Simulation summary

compound & space group & system & method & remark & result & observed \\
\hline
Hg1 Se1 Te1 Zn1 & P3m1 & biaxial ε∥ = +3%, (001) plane & DFT (r2SCAN) & - & lowest Γ-point phonon frequency excluding acoustic modes (imaginary reported as negative) 21.00 cm⁻¹ & - \\
Ag1 Au1 Ca1 & Imm2 & - & DFT (PBEsol) & - & lowest Γ-point phonon frequency excluding acoustic modes (imaginary reported as negative) 48.62 cm⁻¹ & - \\
In1 Pd3 & Pm-3m & - & hybrid DFT (HSE06) & - & lowest Γ-point phonon frequency excluding acoustic modes (imaginary reported as negative) 118.2 cm⁻¹ & - \\
N4 Ta1 Ti2 Zr1 & Pmm2 & - & SevenNet-l3i5 (machine-learned potential) & - & lowest Γ-point phonon frequency excluding acoustic modes (imaginary reported as negative) 114.8 cm⁻¹ & - \\
α-cristobalite SiO2 & - & - & DFT (r2SCAN) & - & lowest Γ-point phonon frequency excluding acoustic modes (imaginary reported as negative) 49.61 cm⁻¹ & - \\
kesterite-type Cu2ZnSnS4 & - & - & DFT (PBEsol) & - & lowest Γ-point phonon frequency excluding acoustic modes (imaginary reported as negative) 77.01 cm⁻¹; average κL at 300 K 12.47 W/m-K; κL perpendicular to c at 300 K 12.48 W/m-K; c-axis phonon thermal conductivity κph at T = 300 K 12.45 W/m-K; direction-averaged lattice contribution to the thermal conductivity at 300 K with every element isotopically pure 12.72 W/m-K & thermal conductivity = 4.72 W/(m K) (300 K), thermal conductivity = 5.1 W/(m K) (single crystal, 295 K, 3-omega method) \\
Bi1 S5 Sb1 Sn2 & R3m & - & rVV10 & - & lowest Γ-point phonon frequency excluding acoustic modes (imaginary reported as negative) 27.09 cm⁻¹ & - \\
B1 Ga2 N5 Sc2 & Imm2 & - & DFT (r2SCAN) & - & lowest Γ-point phonon frequency excluding acoustic modes (imaginary reported as negative) -438.7 cm⁻¹ & - \\
C1 Sc2 & P-3m1 & biaxial ε∥ = +1%, (0001) plane & DFT (LDA) & - & lowest Γ-point phonon frequency excluding acoustic modes (imaginary reported as negative) 213.8 cm⁻¹ & - \\
ScAlO3 & R3c & - & DFT (r2SCAN) & - & lowest Γ-point phonon frequency excluding acoustic modes (imaginary reported as negative) 241.8 cm⁻¹; average κL at 300 K 14.89 W/m-K; κL perpendicular to c at 300 K 15.07 W/m-K; c-axis phonon thermal conductivity κph at T = 300 K 14.54 W/m-K; direction-averaged lattice contribution to the thermal conductivity at 300 K with every element isotopically pure 14.89 W/m-K & - \\
L21 CrCo2Al & - & under biaxial strain of +2% in the (001) plane, other dimensions fixed & DFT (PBEsol) & - & lowest Γ-point phonon frequency excluding acoustic modes (imaginary reported as negative) 217.5 cm⁻¹ & - \\
In4 P1 Sb3 & P3m1 & - & DFT (r2SCAN) & - & lowest Γ-point phonon frequency excluding acoustic modes (imaginary reported as negative) 29.48 cm⁻¹ & - \\
Ba1 Cd1 Pt4 & F-43m & - & PET-MAD-S 1.6 (machine-learned potential) & - & lowest Γ-point phonon frequency excluding acoustic modes (imaginary reported as negative) 63.20 cm⁻¹ & - \\
P1 Se1 Ta1 & Immm & - & SevenNet-0 (machine-learned potential) & - & lowest Γ-point phonon frequency excluding acoustic modes (imaginary reported as negative) 69.42 cm⁻¹ & - \\
Sr2CrNbO6 & C2/m & - & hybrid DFT (HSE06) & not the ground state & lowest Γ-point phonon frequency excluding acoustic modes (imaginary reported as negative) 27.44 cm⁻¹ & - \\
BaFe2PAs & I4mm & +1.5% uniaxial strain along [100], other dimensions held & DFT (r2SCAN) & - & lowest Γ-point phonon frequency excluding acoustic modes (imaginary reported as negative) 92.28 cm⁻¹ & - \\
Cd1 Mn1 O3 Zn1 & P-3m1 & - & SevenNet-l3i5 (machine-learned potential) & not the ground state & lowest Γ-point phonon frequency excluding acoustic modes (imaginary reported as negative) 48.82 cm⁻¹ & - \\
PbGeSi6 & R3m & - & DFT (PBEsol) & - & lowest Γ-point phonon frequency excluding acoustic modes (imaginary reported as negative) 61.67 cm⁻¹; average κL at 300 K 21.54 W/m-K; κL perpendicular to c at 300 K 20.96 W/m-K; c-axis phonon thermal conductivity κph at T = 300 K 22.70 W/m-K; direction-averaged lattice contribution to the thermal conductivity at 300 K with every element isotopically pure 22.42 W/m-K & - \\
S3 Se2 Sn5 & R-3m & with the lattice vectors of Pb5S3Se2 & DFT (PBEsol) & - & lowest Γ-point phonon frequency excluding acoustic modes (imaginary reported as negative) -73.42 cm⁻¹ & - \\
Hg4 Se2 Te3 Zn1 & I-4m2 & with the lattice vectors of CdHg4Se2Te3 & DFT (r2SCAN) & - & lowest Γ-point phonon frequency excluding acoustic modes (imaginary reported as negative) 16.62 cm⁻¹ & - \\
Cd1 Mg1 O2 & I-42d & - & DFT (r2SCAN) & - & lowest Γ-point phonon frequency excluding acoustic modes (imaginary reported as negative) 101.9 cm⁻¹; average κL at 300 K 13.62 W/m-K; κL perpendicular to c at 300 K 13.88 W/m-K; c-axis phonon thermal conductivity κph at T = 300 K 13.12 W/m-K; direction-averaged lattice contribution to the thermal conductivity at 300 K with every element isotopically pure 14.24 W/m-K & - \\
Br1 Ca2 N1 & R3m & - & DFT (PBEsol) & - & lowest Γ-point phonon frequency excluding acoustic modes (imaginary reported as negative) 88.17 cm⁻¹; relative permittivity εr (electronic contribution, averaged over directions) 5.117; average κL at 300 K 4.758 W/m-K; κL perpendicular to c at 300 K 5.774 W/m-K; c-axis phonon thermal conductivity κph at T = 300 K 2.728 W/m-K; direction-averaged lattice contribution to the thermal conductivity at 300 K with every element isotopically pure 4.813 W/m-K & - \\
Al3 Cu1 Ru2 & Cmmm & 5 GPa & PET-OMAD-S (machine-learned potential) & - & lowest Γ-point phonon frequency excluding acoustic modes (imaginary reported as negative) 144.3 cm⁻¹ & - \\
Mo2 N1 & P-31m & - & hybrid DFT (HSE06) & - & lowest Γ-point phonon frequency excluding acoustic modes (imaginary reported as negative) 137.7 cm⁻¹ & - \\
Au3 Cd2 Si1 & R-3m & with the lattice vectors of Cd2Ni3Si & DFT (r2SCAN) & - & lowest Γ-point phonon frequency excluding acoustic modes (imaginary reported as negative) -82.92 cm⁻¹ & - \\
Ag2 Ba1 Br8 & I422 & - & DFT (PBEsol) & - & lowest Γ-point phonon frequency excluding acoustic modes (imaginary reported as negative) 33.71 cm⁻¹ & - \\
GeSi2 & Imma & +0.5% uniaxial strain along [010] & DFT (r2SCAN) & - & lowest Γ-point phonon frequency excluding acoustic modes (imaginary reported as negative) 110.2 cm⁻¹; average κL at 300 K 58.64 W/m-K; direction-averaged lattice contribution to the thermal conductivity at 300 K with every element isotopically pure 66.40 W/m-K & - \\
Ga2 Ni1 Rh3 & P-3m1 & - & hybrid DFT (HSE06) & - & lowest Γ-point phonon frequency excluding acoustic modes (imaginary reported as negative) 149.8 cm⁻¹ & - \\
Ca1 O8 P2 Zr1 & P-3m1 & - & DFT (PBEsol) & - & lowest Γ-point phonon frequency excluding acoustic modes (imaginary reported as negative) -107.5 cm⁻¹; relative permittivity εr (electronic contribution, averaged over directions) 3.334; directionally averaged long-wavelength refractive index 1.826; extraordinary minus ordinary refractive index 0.001 & - \\
Cd2 Mg1 S3 & P-3m1 & biaxial ε∥ = +3%, (0001) plane & DFT (r2SCAN) & - & lowest Γ-point phonon frequency excluding acoustic modes (imaginary reported as negative) 74.05 cm⁻¹; relative permittivity εr (electronic contribution, averaged over directions) 6.713; directionally averaged long-wavelength refractive index 2.591 & - \\
NiAs-type IrSn & - & - & optB88-vdW & - & lowest Γ-point phonon frequency excluding acoustic modes (imaginary reported as negative) 95.31 cm⁻¹ & - \\
Ga3Al2N5 & I-4m2 & - & PET-OMat-S (machine-learned potential) & - & lowest Γ-point phonon frequency excluding acoustic modes (imaginary reported as negative) 135.5 cm⁻¹ & - \\